Simulation summary

At the HISS level, Sr2LaBiO6 [R-3] shows an effective mass of electrons of 0.62 m₀.
At the vdW-DF-cx level, AgCa2Zn2 [No. 71] shows a mean atomic volume of 22.0 Å^3/atom.
According to r2SCAN, Ge2InS4ScSe [No. 8] (remark: doubtful) has an average high-frequency dielectric constant of 12.90 and a mean long-wavelength refractive index of 3.592.
At the r2SCAN level, PdSe2 [No. 58] shows a calculated E_gap of 0.00 eV. Experimentally, PdSe2 (Pbca) has a band gap of 0.4 eV (powder, resistivity).
According to r2SCAN, ordered Mg0.75Hg0.25Se [No. 215] (ε_biax = +2.4% in the (111) plane) has a min. optical phonon freq. at Γ (imag. as negative) of 42.75 1/cm, a mean phonon thermal conductivity κph at a temperature of 300 K of 3.400 W/m·K, a κph(300 K) perpendicular to the c axis of 3.414 W/m·K, a lattice thermal conductivity κL along c at 300 K of 3.373 W/m·K and an average κL at 300 K (isotopically pure) of 3.487 W/m·K.
At the LAK level, NiAs-type NbS [P63/mmc] (-1.5% biaxial strain in the (10-10) plane) shows a mean atomic volume of 16.2 Å^3/atom. As measured, unstrained NbS (P63/mmc) has a volume of 15.42 Å³/atom (diffraction).
According to r2SCAN, C3Ta3W2Zr [No. 156] has an E_f of -0.48 eV/atom.
At the HSE06 level, InMgPt2 [No. 139] (ε_biax = +1.5% in the (001) plane) shows a mean atomic volume of 16.7 Å^3/atom.
According to SevenNet-0 (machine-learned potential), Ga5Rh4Ru [No. 123] has a mean atomic volume of 14.1 Å^3/atom.
At the r2SCAN level, MgO [Fm-3m] shows a unit-cell parameter a of 4.195 Å, a mass density of 3.627 g/cm3, a mean nearest-neighbor separation of 2.097 Å, a shortest bond length from O to its first coordination sphere of 2.097 Å and a maximum distance from O to its first-shell neighbors of 2.097 Å. In experiments on it, a = 4.211 Å (periclase, powder, from sulfate calcined at 1200-1500 C, 30 nm crystallites) and the density is 3.58 g/cm³ (Irtran 5).
According to r2SCAN+SOC, InLuScZn [No. 139] has a mean atomic volume of 21.4 Å^3/atom.
At the r2SCAN level, AcAs4CsKLaLi4 [No. 8] shows a bulk modulus B0 of 31 GPa.
At the HSE06 level, CdZn4Se4Te [Cm] shows a calculated E_gap of 1.80 eV.
At the PET-MAD-S 1.6 (machine-learned potential) level, Au2SnSrZn [No. 119] shows a min. optical phonon freq. at Γ (imag. as negative) of 48.04 1/cm.
According to HSE12, Ga2Te5 [No. 87] (+2.25% strain applied along the [100] axis) has a calculated E_gap of 1.89 eV. Measurements on Ga2Te5 (I4/m) find a smallest direct gap of 1.36 eV (film, optical absorption corrected for scattering).
At the PBEsol level, Mo5Ta [No. 10] (-1% strain applied along the [100] axis) (remark: doubtful: it relaxed to a cell whose proportions differ from the given one's by over 8%) shows a min. optical phonon freq. at Γ (imag. as negative) of 160.1 1/cm.